| Crystal | Symmetry | System | expt. | Functional | Formation energy [eV/atom] |
|---|---|---|---|---|---|
| N₂NbSr | P4/nmm | - | - | r2SCAN meta-GGA | -1.15 |
| Li4Al3Si3O12Cl | P-43n | - | - | r2SCAN meta-GGA | -2.95 |
| FMgO₅PTi | P2₁2₁2₁ | - | - | r2SCAN meta-GGA | -3.01 |
| NbNi3 | P63/mmc | - | NbNi3 (Pmmn): formation enthalpy -130 kJ/mol, or -0.33 eV per atom (give or take 0.049, by calorimetry) | DFT (PBEsol) | -0.32 |
| tripotassium nitride | R3̄c | nonmagnetic calculation | - | r2SCAN meta-GGA | 0.47 |
| potassium hexahydridoplatinate(IV) | Fm3̄m | - | - | vdW-DF3-opt2 | -0.42 |
| Sr2Pt2In | C2/c | - | - | r2SCAN meta-GGA | -0.92 |
| D022 titanium trialuminide | - | - | formation enthalpy -146.4 kJ/mol (DO22, 298 K) | r2SCAN meta-GGA | -0.43 |
| K2Al2Sb2O7 | P-3m1 | - | - | r2SCAN+rVV10 | -2.37 |
| As₂Ru₂Sr | I4/mmm | - | - | r2SCAN meta-GGA | -0.77 |
| CaMgP₄Si₂ | I4̄ | - | - | r2SCAN meta-GGA | -0.61 |
| sodium metathioantimonite | Cc | - | - | r2SCAN+rVV10 | -0.79 |
| Al₁₁Os₂W₂ | P1̄ | - | - | r2SCAN meta-GGA | -0.33 |
| AgS₂Ta | P6̄m2 | - | - | r2SCAN meta-GGA | -0.89 |
| Ru2VSi | Fm-3m | - | - | r2SCAN meta-GGA | -0.64 |
| Ba₃F₂N₂Sr | Cm | - | - | r2SCAN meta-GGA | -1.99 |
| La₂Sb₃Yb₂ | I4/mmm | - | - | r2SCAN meta-GGA | -1.31 |
| sodium tellurate(IV) | P2₁/c | - | formation enthalpy -1003 kJ/mol, or -1.733 eV/atom | r2SCAN+rVV10 | -1.67 |
| ScN6 | P63/m | - | - | r2SCAN meta-GGA | -0.13 |
| Cu₂NaNbS₄ | P4̄2m | - | - | r2SCAN+rVV10 | -0.86 |
| Au₃GeSr | I4mm | - | - | r2SCAN meta-GGA | -0.54 |
| Ge₂N₃Na | Cmc2₁ | - | - | HSE06 hybrid DFT | -0.24 |
| Ni₃P₃V₂ | Amm2 | - | - | r2SCAN meta-GGA | -0.76 |
| BeLa₂O₆Pd | R3̄ | - | - | r2SCAN meta-GGA | -2.54 |
| AgCl₆Rb₂Sb | I4/m | - | - | r2SCAN+rVV10 | -1.53 |
| Co₂Ge₃Se₃ | R3̄ | - | - | r2SCAN+rVV10 | -0.34 |
| Hf₉Li₂Mg₄N₁₄ | R3̄m | - | - | r2SCAN+rVV10 | -1.75 |
| BrCl₂Li₃ | P3̄m1 | - | - | r2SCAN meta-GGA | -1.95 |
| BeClI | C2/m | - | - | r2SCAN+rVV10 | -1.14 |
| AsLa₄Nb₃O₁₆ | P4̄ | - | - | r2SCAN meta-GGA | -3.21 |
| L12 LaPd₃ | Pm3̄m | - | - | r2SCAN+rVV10 | -0.82 |
| F₅LiTe | I4 | - | - | r2SCAN meta-GGA | -2.50 |